{"formula": "monoclinic MoZnSi2N4Cl2", "sg": "No. 7", "xc": "HSE06 hybrid DFT", "formation enthalpy [eV/atom]": -1.09}
{"formula": "trigonal LaLiTe2", "sg": "No. 156", "xc": "r2SCAN+rVV10", "formation enthalpy [eV/atom]": -1.57}
{"formula": "tetragonal BiO2", "sg": "No. 83", "xc": "r2SCAN+rVV10", "formation enthalpy [eV/atom]": -0.97}
{"formula": "tetragonal Nb5Si2S4", "sg": "No. 140", "xc": "r2SCAN meta-GGA", "formation enthalpy [eV/atom]": -0.77}
{"formula": "monoclinic In2YNa3S6", "sg": "No. 12", "xc": "r2SCAN meta-GGA", "formation enthalpy [eV/atom]": -1.43}
{"formula": "orthorhombic Al2Pd2NiSi", "sg": "No. 19", "xc": "r2SCAN meta-GGA", "formation enthalpy [eV/atom]": -0.70}
{"formula": "trigonal Sn6Cu6CoSb2", "sg": "No. 164", "xc": "r2SCAN meta-GGA", "formation enthalpy [eV/atom]": 0.06}
{"formula": "orthorhombic Ag2SO4", "sg": "No. 70", "experimental value": "formation enthalpy = -716 kJ/mol (298.15 K, evaluated thermochemical table)", "xc": "r2SCAN meta-GGA", "formation enthalpy [eV/atom]": -0.96}